Calculated properties

Task: estimate the PBEsol result for TiSi2O6 (C222).
Answer: cell length a 5.175 Å, b-axis lattice constant 9.455 Å, unit cell dimension c 5.842 Å, crystal density 2.324 g/cc, average nearest-neighbor distance 1.650 Å and shortest center-to-vertex distance in the O coordination polyhedron 1.627 Å

Task: estimate the PET-MAD-S 1.6 (machine-learned potential) result for InCuSn intermetallic (I4/mmm).
Answer: formation energy from the elements 0.07 eV atom⁻¹

Task: estimate the PET-OMat-S (machine-learned potential) result for MnIr3 (Cmcm) (+1% biaxial strain in the (001) plane).
Answer: volume 14.0 Å^3/atom

Task: estimate the rev-vdW-DF2 result for the lead zinc sulfide PbZnS2 (P-6m2).
Answer: me* 0.22 m_e

Task: estimate the MACE-MPA-0 (machine-learned potential) result for Co2Ni2Cu4Al7 intermetallic (P3m1) (remark: without LO-TO splitting).
Answer: highest optical phonon frequency at Γ 347 cm^-1

Q: What does PBE give for zinc-blende cadmium telluride?
A: The volume is 36.3 Å^3/atom.
Experiment gives it a volume of 34.01 Å³/atom (diffraction).

Task: estimate the PET-OMat-S (machine-learned potential) result for marcasite iron(II) disulfide (Pnnm) (+0.8% uniaxial strain along [001]).
Answer: volume 13.6 Å^3/atom
In experiments on unstrained FeS2 (Pnnm), the volume is 13.61 Å³/atom (diffraction).

Q: What does SevenNet-l3i5+D3(BJ) (machine-learned potential) give for Cs2CaH2Cl2 (P4/mmm) (remark: doubtful: the cell is unstable against strain in DFT)?
A: The elastic stiffness constant C11 is 36.41 GPa, the elastic stiffness constant C12 is 21.07 GPa, the elastic stiffness constant C13 is 0.84 GPa, the elastic stiffness constant C33 is 17.68 GPa and the elastic stiffness constant C44 is -1.48 GPa.

Task: estimate the r2SCAN+D3(BJ) result for 2H-SnS2 (P-3m1) (remark: doubtful: it includes the strain energy of another functional's geometry).
Answer: formation energy from the elements -0.59 eV atom⁻¹
Measurements on it find a formation enthalpy of -153.6 kJ/mol (hexagonal, 298.15 K).

Task: estimate the PBEsol result for half-Heusler VNiAs (F-43m).
Answer: formation energy from the elements -0.21 eV atom⁻¹

Q: What does PBE give for ordered Rb3OCl0.5I0.5 (P4/mmm)?
A: The formation energy from the elements is -1.28 eV atom⁻¹.

Task: estimate the r²SCAN result for 2H-AgInO2 (P63/mmc) (-2% biaxial strain in the (0001) plane) (remark: doubtful: the differences between the cells may be largely numerical noise or rounding).
Answer: me* 0.30 m_e

Task: estimate the PBE+U result for the lithium copper cobalt oxide Li8Cu3Co2O10 (Cm).
Answer: formation energy from the elements -1.66 eV atom⁻¹

Task: estimate the HSE06@PBE result for potassium hexabromoselenate (Fm-3m) (+2.25% biaxial strain in the (001) plane).
Answer: calculated bandgap 2.42 eV

Task: estimate the PBEsol result for NiFe intermetallic (P-6m2).
Answer: cell length a 2.472 Å, unit cell dimension c 4.057 Å, crystal density 8.857 g/cc, average nearest-neighbor distance 2.472 Å and minimum nearest-neighbour distance for Ni 2.472 Å
As measured, NiFe (tetrataenite, P4/mmm) has a density of 8.275 g/cm³ (calculated from cell).

Q: What does PBEsol give for ordered Sn0.125Ge0.875 (Amm2) (-2% uniaxial strain along [100])?
A: The D(E) averaged from about 0.2 eV below to about 0.2 eV above EF is 0.056 states/eV per atom, the E(ε) − E(0) is 2.924 meV per atom and the axial stress under uniaxial loading (tensile positive) is -1.893 GPa.

Q: What does CHGNet 0.3.0 (machine-learned potential) give for MgCdCu4Si2Se8 (Pm) (-2% biaxial strain in the (001) plane)?
A: The E(ε) − E(0) is 2.696 meV per atom and the mean biaxial stress (tension positive) is -0.946 GPa.

Q: What does PBE+D3(BJ) give for ScNbSe4 (P-6m2) (+2.4% biaxial strain in the (0001) plane, other dimensions held)?
A: The average nearest-neighbor distance is 2.662 Å, the shortest center-to-vertex distance in the Sc coordination polyhedron is 2.699 Å and the first-shell Sc bond distance (max.) is 2.699 Å.

Task: estimate the PBE result for the indium gallium arsenide In2Ga5As7 (P1) (+2.4% biaxial strain in the (100) plane) (remark: doubtful: it relaxed to a cell whose proportions differ from the given one's by over 8%).
Answer: E(ε) − E(0) 9.775 meV per atom and mean biaxial stress (tension positive) 2.564 GPa

Task: estimate the r²SCAN result for tetragonal perovskite PTO (at 8 GPa).
Answer: volume 12.0 Å^3/atom
In the lab, PbTiO3 (P4mm) at ambient pressure shows a volume of 12.68 Å³/atom (298 K, diffraction).

Task: estimate the MACE-MPA-0 (machine-learned potential) result for Ba2MgCl4I2 (I4/mmm).
Answer: formation energy from the elements -2.13 eV atom⁻¹

Task: estimate the MACE-MPA-0 (machine-learned potential) result for the yttrium magnesium tin oxide Y2MgSnO6 (P4/mmm).
Answer: volume 12.5 Å^3/atom

Task: estimate the PET-MAD-S 1.6 (machine-learned potential) result for BaPd5 intermetallic (P6/mmm) (+6.75% shear strain between [11-20] and [1-100]).
Answer: E(ε) − E(0) 10.04 meV per atom and shear component of the stress tensor 2.533 GPa

Q: What does LDA give for 2H-lead(II) iodide (+3% biaxial strain in the (0001) plane)?
A: The lowest optical-branch frequency at the BZ center (negative for an imaginary mode) is 61.15 cm^-1.

Task: estimate the HSE06@PBE result for a sheet of Sn2Ge2Se5S3 (-1.2% biaxial strain in its plane) (remark: doubtful: the step to a band edge, which was taken from another method's bands, may not hold here).
Answer: conduction band minimum below the vacuum level 5.39 eV

Q: What does HSE06@PBE give for ordered LiCl0.75Br0.25 (Cmmm) (-1% uniaxial strain along [100])?
A: The calculated minimum direct band gap is 6.623 eV.

Task: estimate the LDA result for MgZnO2 (R-3m) (-0.8% biaxial strain in the (0001) plane).
Answer: calculated bandgap 2.66 eV
Measurements on Mg0.5Zn0.5O (alloy) find a band gap of 4.5 eV (film, metastable solid solution).

Task: estimate the r2SCAN+rVV10 result for ordered WSe1.5S0.5 (Cm).
Answer: calculated bandgap 1.15 eV

Q: What does PBEsol give for Rb2SnBrClI4 (I4mm)?
A: The lowest optical-branch frequency at the BZ center (negative for an imaginary mode) is -30.09 cm^-1.

Task: estimate the GFN1-xTB (tight binding) result for ordered In0.5Ga0.5N (P3m1).
Answer: K0 86 GPa

Q: What does WC give for HfZr2N3 (P-3m1)?
A: The D(E) averaged from about 0.4 eV below to about 0.4 eV above EF is 0.261 states/eV per atom.

Q: What does LDA give for TiZn2 intermetallic (Fd-3m) (started as Fd-3m)?
A: The D(E) averaged from about 0.4 eV below to about 0.4 eV above EF is 0.843 states/eV per atom, the spin polarization ratio near the Fermi energy is -14.66 % and the largest atomic spin magnetic moment is 0.909 μB.